DFT results

Crystal; Space group; Case; Method; Remark; Result; experiment
CdFe2S4; P-3m1; -; r²SCAN; -; "shear modulus μ 14 GPa; elastic modulus 35 GPa"; -
AlNi24Fe3Si4; Pm-3m; -; r²SCAN; -; heat of formation -0.29 eV atom⁻¹; -
ScAg3O3; P21/m; -; r²SCAN; -; theoretical Eg (direct) 0.37 eV; -
AcS2; C2/m; -; r²SCAN; -; heat of formation -2.10 eV atom⁻¹; -
Al2CuAgO4(11-20); P-6m2; -; r²SCAN; -; surface energy 1.45 J/m2; -
Cu2V2O7; Fdd2; -; r²SCAN; -; atomic volume 12.8 A^3/atom; volume = 12.71 Å³/atom (diffraction)
PdMn3P4; P21/m; -; r²SCAN; -; bulk modulus B 117 GPa; -
WFe2Be; Fm-3m; -; r²SCAN; -; bulk modulus B 162 GPa; -
VOSe; Pnma; -; r²SCAN+rVV10; -; heat of formation -1.63 eV atom⁻¹; -
FeO; C2/c; double counting: following, bands: pbesol, kelvin: 600; PBEsol+DMFT at 600 K; -; fractional character of one magnetic ion type at the poorer band-gap edge from DMFT 0.00 %; -
Ru2Ti2Cu3O12; Pn-3; -; r²SCAN+U; -; "highest magnetic moment on any atom 1.42 μB; volume magnetization μ0M 0.18 T"; -
RuNaRbO4; P-6c2; -; r²SCAN; -; magnetic moment 0.00 Bohr magnetons per atom; -
Sn2Sr6NF(331); Fm-3m; -; r²SCAN+rVV10; -; surface energy 0.88 J/m2; -
Ga3Mn3Mg4; Im-3; -; r²SCAN; -; atomic volume 17.6 A^3/atom; -
PtO2; P-31m; -; r²SCAN; -; theoretical Eg (direct) 0.60 eV; -
CrSi3; Fddd; -; r²SCAN; -; theoretical Eg (direct) 0.75 eV; -
SnO2; I4/m; -; r²SCAN+U+rVV10; -; theoretical bandgap 2.66 eV; SnO2 (phase not stated): band gap = 3.5 eV (before swift heavy ion irradiation)
AgMn2AlTe4; P-4m2; -; r²SCAN+rVV10; -; atomic volume 28.5 A^3/atom; -
InLiKGe; P-3m1; -; a learned potential, on a structure that the potential relaxed and DFT didn't; -; "V_MLIP (MLIP-relaxed geometry, not DFT-relaxed) 28.92 A^3/atom; energy of formation ΔEf from a machine-learned interatomic potential at the geometry optimized with that potential rather than DFT -0.239 eV atom⁻¹; machine-learned force field energy above the hull of competing phases (MLFF-optimised geometry, not optimised by DFT) 42 meV atom⁻¹"; -
YMgZrN3; Cmcm; (023) surface; r²SCAN; perhaps lowered by a distortion; surface energy 0.84 J/m2; -
AlMn4Ti3; P4/mmm; -; r²SCAN; -; "ρ_calc 5.75 g/cm³; energy above the lowest-energy combination of other phases 38 meV atom⁻¹; cohesive energy Ec 4.02 eV atom⁻¹; DOS at the Fermi level 0.93 per eV per atom"; -
SiSe; F222; -; r²SCAN+rVV10; -; "ρ_calc 3.57 g/cm³; energy above the lowest-energy combination of other phases 32 meV atom⁻¹; cohesive energy Ec 4.11 eV atom⁻¹"; -
Sn3TiSb5; P2221; spin-unpolarized; r²SCAN+rVV10; -; atomic volume 27.9 A^3/atom; -
Rb2TeI6; Fm-3m; -; r²SCAN+rVV10; -; "shear modulus μ 7 GPa; elastic modulus 18 GPa"; -
Co4V(121); I4/m; -; r²SCAN; -; surface energy 2.43 J/m2; -
MgB12H9; P1; -; r²SCAN; -; heat of formation -0.25 eV atom⁻¹; -
Rh3Co2Ge3; Pbam; double counting: fixed, kelvin: 600; PBEsol+DMFT at 600 K with a fixed double counting; -; magnetic-ion PDOS normalized to the total DOS at the poorer DMFT gap edge (0 when the gap is absent or determined by a wide band) 0.00 %; -
Mg2TeSe; P-4m2; -; r²SCAN+rVV10; -; heat of formation -1.22 eV atom⁻¹; -
Ba2Sb2Te5; P212121; (010) surface; r²SCAN; -; surface energy 0.24 J/m2; -
B6S; Pbcm; -; derived from diffusion Monte Carlo on cohesion (with LDA's fixed nodes) and from the RPA on formation and cohesion (on r²SCAN's orbitals); -; cohesive energy missed by the RPA 0.39 eV atom⁻¹; -
Rh2CoZr; Cmcm; double counting: fixed, bands: r2scan, kelvin: 600; r²SCAN+DMFT at 600 K with a fixed double counting, paramagnetic; -; "theoretical paramagnetic-phase band gap from dynamical mean-field theory 0.0 eV; largest dynamically screened local magnetic moment along a single axis in the paramagnetic phase (DMFT) 0.79 μB; largest unscreened (instantaneous) local moment along one axis within DMFT 1.60 μB"; -
NbSc2O5; C2/m; -; r²SCAN; -; "ρ_calc 4.15 g/cm³; energy above the lowest-energy combination of other phases 101 meV atom⁻¹; cohesive energy Ec 6.97 eV atom⁻¹"; -